Simulation summary

Calculations on the (11-20) surface of Y2RbCsSe4 (space group P-6m2) (4.2 Å thick layer) with HSE06 yield a computed direct gap Eg,dir of 3.485 eV.
With HISS, we obtain for the (110) surface of K3BAs2 (space group C2/c) (19.0 Å film) a computed direct gap Eg,dir of 2.164 eV.
Calculations on the (100) surface of Sn2Ge3C (space group Imm2) (3.9 Å thick layer) with HISS yield a computed direct gap Eg,dir of 1.320 eV.
Calculations on the (010) surface of TlNa4I5 (space group Immm) (9.9 Å thick layer) with HISS+SOC yield a computed direct gap Eg,dir of 3.788 eV.
With HSE06, we obtain for the (100) surface of ZnMgO2 (space group Pmma) (19.1 Å thick layer) a computed direct gap Eg,dir of 4.136 eV. As measured, ZnMgO2 (alloy, P63mc) has a band gap of 4.5 eV (film).
Calculations on the (100) surface of Zn2Hg2MgTe5 (space group Imm2) (6.7 Å thick layer) with HSE06 yield a computed direct gap Eg,dir of 1.654 eV.
With HSE06, we obtain for the (010) surface of HgMgS2 (space group Cm) (7.6 Å thick layer) a computed direct gap Eg,dir of 2.618 eV.
With HSE06, we obtain for the (010) surface of Pb4SnSe4Te (space group Cm) (8.7 Å film) a computed direct gap Eg,dir of 1.457 eV. Experimentally, bulk Pb4SnSe4Te (alloy, Fm-3m) has a band gap of 0.14 eV (300 K, handbook value).